PdNiCuAg [Cm] by EAM (force field) → shear modulus (Hill average) 36.02 GPa, Young's modulus (Hill average) 99.46 GPa, Poisson's ratio (Hill average) 0.381, longitudinal speed of sound in a polycrystal 4.333 km/s, transverse speed of sound in a polycrystal 1.902 km/s, elastic Debye temperature 265.1 K
CsAu₃Se₂ [P-3m1] by RPBE → volume 38.7 Å³ per atom; vs observed: volume 29.64 Å³/atom (diffraction)
Hf3VO8 [Cmmm] by PET-OMat-S (machine-learned potential) (remark: without LO-TO splitting) → highest zone-center phonon 725 cm⁻¹
zinc-blende BP [F-43m], +3% biaxial strain in the (001) plane by DFT-LDA → energy relative to the unstrained cell 24.24 meV/atom, mean in-plane stress, positive in tension 10.92 GPa
SnSi3O8 [C2], at 10 GPa by DFT-LDA → calculated band gap 3.07 eV
MoReTe₄ [P-6m2] by vdW-DF-cx → density of states within about 0.2 eV of the Fermi level 0.613 states/eV per atom, spin polarisation near the Fermi level 19.73 %, largest spin moment on one atom 0.401 μB
α-Co [P6₃/mmc] by PET-OMat-S (machine-learned potential) → bulk modulus 151 GPa; vs observed: bulk modulus 191.4 GPa (hcp)
PtCo₃Si₄ [P4mm] by DFT (PBEsol) → density of states within about 0.2 eV of the Fermi level 0.825 states/eV per atom, spin polarisation near the Fermi level -47.76 %, largest spin moment on one atom 0.609 μB